Computed values

Task: estimate the r2SCAN result for a (100)-oriented CaBe2Ge2 surface [#129] (8.1 Å film) (remark: doubtful: it includes the strain energy of another functional's geometry).
Answer: surface energy 0.98 J/m²

Task: estimate the rSCAN result for a (110)-oriented chalcopyrite zinc tin arsenide surface [#122] (4.1 Å film).
Answer: ionization energy 5.37 eV

Q: What does PET-OMat-S (machine-learned potential) give for the (10-10) surface of Hf2TiC3 [P-3m1] (5.5 Å film)?
A: The surface energy is 3.37 J/m².

Task: estimate the PBE+D3(BJ) result for Ti substituting for Sn in HfSnPtSe6 [P3m1] (1 in 4).
Answer: calculated gap between filled and empty levels 0.000 eV

In experiments on bulk SnO2 (phase not stated), the band gap is 3.5 eV (before swift heavy ion irradiation).
Q: What does HSE06@PBE give for a nanosheet of tin dioxide (SnO2) [#164] (3 layers)?
A: The calculated band gap is 3.61 eV.

Task: estimate the PBEsol result for a (110) slab of aluminum antimonide (AlSb) [#63] (12.5 Å film).
Answer: density of states within about 0.2 eV of the Fermi level 0.442 states/eV per atom

Q: What does SCAN give for 4H-Ge [P63/mmc] (remark: doubtful: the gap is so narrow that the bands may be crossed or inverted)?
A: The calculated smallest direct gap is 0.051 eV.

Task: estimate the PBE result for a neutral Te-on-Sb antisite (Te_Sb) in a sheet of antimony telluride (Sb2Te3) (35-atom cell).
Answer: work function 4.19 eV

Task: estimate the PBEsol result for a (100)-oriented TaVP2 surface [#44] (8.0 Å film).
Answer: surface energy 3.03 J/m²

Q: What does PBE give for a nanosheet of MoSeTe [#186] (1 layer) (remark: doubtful)?
A: The electron affinity is 4.11 eV.

Q: What does PBE+D3(BJ) give for a (001) slab of barium monosilicide (BaSi) [#63] (10.2 Å film)?
A: The work function is 2.53 eV.

Q: What does PBEsol give for a neutral Ir vacancy defect (Vac_Ir) in IrPtSi2 [#11] (32-atom cell)?
A: The mean outward shift of the defect site's first shell of neighbours is -0.054 Å and the largest shift of a host atom is 0.151 Å.

Task: estimate the CHGNet 0.3.0 (machine-learned potential) result for the (001) surface of ZrPt [Cmcm] (8.5 Å film).
Answer: surface energy 1.06 J/m²

Task: estimate the PBE+D3(BJ) result for a nanosheet of Hf3S5Se [#8] (1 layer).
Answer: formation energy -1.54 eV per atom

Task: estimate the PET-OMat-S (machine-learned potential) result for a neutral Ge-on-Se antisite in rhombohedral GeSe [R3m] (32-atom cell, Ge-rich) (remark: doubtful: it includes the strain energy of another functional's geometry).
Answer: formation energy 1.10 eV

Task: estimate the HSE06 result for a (11-20)-oriented ordered Cs0.5K0.5Br surface [#166] (9.9 Å film).
Answer: electron affinity 1.42 eV

Task: estimate the PBEsol result for the (11-20) surface of AgCrSe2 [R3m] (3.8 Å film).
Answer: work function 5.01 eV

Q: What does revPBE give for ordered W0.5Mo0.5N [#194] (remark: doubtful: the average over energy may be far from the value at the Fermi level itself, and can even change the other way)?
A: The density of states within about 0.4 eV of the Fermi level is 0.386 states/eV per atom.

Task: estimate the PET-OMat-S (machine-learned potential) result for the (001) surface of PtCo2Si6 [Immm] (17.3 Å film).
Answer: surface energy 1.63 J/m²

Task: estimate the PET-OMat-S (machine-learned potential) result for a (010)-oriented YVSi2 surface [#26] (10.8 Å film).
Answer: surface energy 1.17 J/m²

Q: What does WC give for CuInSSe [#156]?
A: The density of states within about 0.2 eV of the Fermi level is 0.193 states/eV per atom and the mean Fermi velocity is 2.586 10⁵ m/s.

Q: What does PBEsol give for a substitutional La impurity at the Ce site (La_Ce) in Ce2ZrS6 [#164] (1 in 8)?
A: The lattice constant a is 4.616 Å, the lattice constant c is 10.55 Å, the mean distance from the doped site to its 8 nearest neighbours is 2.906 Å and the change in volume per atom is 0.682 %.

Q: What does PBE give for a substitutional B impurity at the C site (B_C) (next to 4 Mo and 2 W) in ordered W0.5Mo0.5C [#25] (6.25% B)?
A: The density of states within about 0.4 eV of the Fermi level is 0.236 states/eV per atom.

Q: What does LDA give for the (11-20) surface of AlB2-type ZrB2 [P6/mmm] (6.3 Å film)?
A: The surface energy is 3.97 J/m².

Q: What does PET-OMAD-S+D3(BJ) (machine-learned potential) give for a (100)-oriented GeSc2Se2Te2 surface [#44] (8.4 Å film)?
A: The surface energy is 0.62 J/m².

Q: What does SevenNet-0 (machine-learned potential) give for a neutral Sn vacancy defect (Vac_Sn) in SnSi2CGe2 [#156] (24-atom cell, from the pure elements)?
A: The formation energy is 2.42 eV.

Q: What does LDA give for a substitutional P impurity at the Si site (P_Si) (site 3 of 5) in PbSi5C6 [#8] (1 in 10) (remark: doubtful: it includes the strain energy of another functional's geometry)?
A: The substitution energy is 1.84 eV.

Task: estimate the PBEsol result for the (100) surface of TiGaSb [Fdd2] (6.6 Å film).
Answer: surface energy 1.41 J/m²

Experiment gives undoped LiZnN (F-43m) a band gap of 1.98 eV (photoacoustic spectroscopy).
Q: What does r²SCAN+D3(BJ) give for a substitutional Mg impurity at the Li site (Mg_Li) in half-Heusler lithium zinc nitride (1 in 16)?
A: The calculated widest gap near the Fermi level is 0.736 eV and the calculated gap between filled and empty levels is 0.000 eV.

Q: What does PBE+D3(BJ) give for a sheet of NbSSe [P-3m1] (2 layers)?
A: The calculated band gap is 0.00 eV.

Q: What does PBEsol give for a neutral Hf interstitial (Hf_i) in anatase hafnium oxide [#141] (30-atom cell, O-rich) (remark: doubtful: it includes the strain energy of another functional's geometry)?
A: The formation energy is 14.50 eV.

As measured, bulk CaTiO3 (Pnma) has a band gap of 3.5 eV (powder).
Task: estimate the HSE06 result for a (001)-oriented orthorhombic calcium titanate surface [#62] (5.3 Å film).
Answer: calculated band gap 4.63 eV